Simulation summary

PdSeS(010) surface (space group Pca2$_1$), thickness t = 11.4 Å
functional: DFT (PBEsol)
remark: doubtful: the gap is so narrow that the bands may be crossed or inverted
computed minimum direct energy gap: 0.112 eV
measured: bulk PdSeS (alloy, Pbca): band gap 0.65 eV

ZrO$_2$(100) surface (space group P4$_2$/nmc), thickness t = 7.2 Å
functional: DFT (PBEsol)
computed minimum direct energy gap: 3.529 eV
measured: ZrO2 (tetragonal, P42/nmc): smallest direct gap 5.87 eV (film, nanostructure, 5 nm layers in Al2O3 nanolaminate, Al2O3 absorption subtracted, optical transmission and reflection)

tetradymite-type Bi$_2$Se$_2$Te, 2D sheet, 1L
functional: DFT (PBE)
computed minimum direct energy gap: 1.262 eV
measured: bulk Bi2Se2Te (alloy, R-3m): band gap 0.25 eV (ARPES at 10-80 K)

Ba$_2$LaSbO$_6$ (space group C2/m)
functional: PBE0@PBE
computed minimum direct energy gap: 6.625 eV

SnGe$_2$SeTe$_2$ (space group P3m1)
functional: HSE06@PBE
computed minimum direct energy gap: 0.825 eV

Mg$_3$P$_2$(111) surface (space group Pn$\bar{3}$m), thickness t = 13.8 Å
functional: GLLB-SC
computed minimum direct energy gap: 2.867 eV
measured: bulk Mg3P2 (Ia-3): band gap 1.6 eV (approximate value)

marcasite-type FeSe$_2$(010) surface, thickness t = 11.6 Å
functional: HSEsol
remark: doubtful
computed minimum direct energy gap: 1.156 eV

trigonal Mg₃SSeTe (space group P3m1), (11-20) surface, 8.5 Å thin film
functional: DFT (PBEsol)
computed minimum direct energy gap: 2.309 eV

rocksalt YN(110) surface (space group Fm$\bar{3}$m), thickness t = 10.4 Å
functional: vdW-DF-C09
computed minimum direct energy gap: 0.581 eV
measured: bulk YN (Fm-3m): smallest direct gap 1.45 eV (powder, optical absorption edge)

Zn$_2$SSe(11$\bar{2}$0) surface (space group R3m), thickness t = 7.8 Å
functional: hybrid DFT (HSE06)
computed minimum direct energy gap: 3.347 eV

β-Si$_3$N$_4$(0001) surface (space group P6$_3$/m), thickness t = 4.4 Å
functional: PBE0@PBE
computed minimum direct energy gap: 3.574 eV
measured: bulk Si3N4 (cubic spinel, Fd-3m): band gap 4.8 eV (powder, soft X-ray absorption and emission spectroscopy)

Sb$_4$Se$_3$Te$_3$(010) surface (space group C2/m), thickness t = 8.3 Å
functional: hybrid DFT (HSE06)
computed minimum direct energy gap: 1.668 eV

NaLiC2 (space group Imm2), (100) surface, 8.1 Å film
functional: HSE06@PBE
computed minimum direct energy gap: 4.844 eV

2H-CdI$_2$, 2D sheet, 4-layer stack
functional: PBE+D3(BJ)
computed minimum direct energy gap: 2.479 eV
measured: CdI2 (P63mc): smallest direct gap 3.8 eV (at an unstated temperature, by optical reflectivity, on a single crystal)

BaAg$_2$S$_2$(10$\bar{1}$1) surface (space group P$\bar{3}$m1), thickness t = 13.5 Å
functional: DFT (PBE)
computed minimum direct energy gap: 0.925 eV

AlAs, (110)-cut slab, about 8 Å thick, with antimony in place of the outermost arsenic
functional: rVV10
computed minimum direct energy gap: 0.927 eV

TiS3 (space group P21/m)
functional: hybrid DFT (HSE06)
computed minimum direct energy gap: 1.145 eV
measured: optical gap 1.07 eV (at an unstated temperature, from the photocurrent's spectrum, on interconnected ribbons)

2H-WS$_2$, 2D sheet, 2-layer stack
functional: HSE06@PBE
computed minimum direct energy gap: 2.311 eV
measured: WS2 (P63/mmc): smallest direct gap 1.97 eV (roughly, as the A exciton's energy, at an unstated temperature, by spectroscopic ellipsometry, on exfoliated multilayer flakes)

GeS$_2$(0001) surface (space group P3$_2$21), thickness t = 9.2 Å
functional: DFT-LDA
computed minimum direct energy gap: 1.495 eV

PbBr$_2$ (space group P6$_3$mc), 2D sheet, 3-layer stack
functional: HSE03
computed minimum direct energy gap: 3.272 eV
measured: bulk PbBr2 (Pnma): band gap 4.23 eV (from exciton spectrum)

Al2NP (space group P3m1), (11-20) surface, 10.5 Å film
functional: DFT (PBE)
computed minimum direct energy gap: 0.970 eV

Cu$_2$O(111) surface (space group Pn$\bar{3}$m), thickness t = 9.8 Å
functional: HSEsol
computed minimum direct energy gap: 1.922 eV
measured: bulk Cu2O (Pn-3m): band gap 2.2 eV (0 K)

WMoSe$_4$ (space group Pmmn), 2D sheet, 2-layer stack
functional: hybrid DFT (HSE06)
computed minimum direct energy gap: 1.838 eV
measured: bulk WMoSe4 (alloy, P63/mmc): smallest direct gap 1.6 eV (80 K, reflectance)

wurtzite CdS(10$\bar{1}$0) surface, thickness t = 10.7 Å
functional: HSE06@PBE
computed minimum direct energy gap: 2.324 eV
measured: bulk CdS (P63mc): band gap 2.58 eV (at 1.3 K)

BiSb$_3$Se$_2$Te$_4$ (space group Cm), 2D sheet, 1L
functional: r²SCAN+D3(BJ)
computed minimum direct energy gap: 1.160 eV

Cu2GeSe3 (space group Cc), (010) surface, 17.6 Å film
functional: DFT (PBEsol)
remark: doubtful: the gap is so narrow that the bands may be crossed or inverted
computed minimum direct energy gap: 0.135 eV
measured: bulk Cu2GeSe3 (Cc): band gap 0.81 eV (300 K, optical absorption edge)

α-cristobalite GeO$_2$ (space group P4$_1$2$_1$2)
functional: HSE06@PBE
computed minimum direct energy gap: 5.079 eV
measured: GeO2 (rutile, P42/mnm): band gap 4.68 eV (10 K, optical absorption)

GeSiO$_4$(010) surface (space group P2$_1$/c), thickness t = 4.3 Å
functional: HSE06@PBE
computed minimum direct energy gap: 4.969 eV

GaP, (11$\bar{2}$0)-cut slab, about 8 Å thick, with antimony in place of the outermost phosphorus
functional: PBE+D3
computed minimum direct energy gap: 1.451 eV

Ga2SeS (space group P63mc), sheet, 1 layer
functional: DFT-LDA
computed minimum direct energy gap: 2.229 eV

chalcopyrite CuInS$_2$(110) surface (space group I$\bar{4}$2d), thickness t = 5.8 Å
functional: hybrid DFT (HSE06)
computed minimum direct energy gap: 2.045 eV
measured: bulk CuInS2 (chalcopyrite, I-42d): band gap 1.5 eV (298 K)

Ga2AlAs3, (11-20) film, about 8 Å thick ({110} on the underlying cubic axes), with Sb for the outermost As
functional: HSE06@PBE
computed minimum direct energy gap: 1.527 eV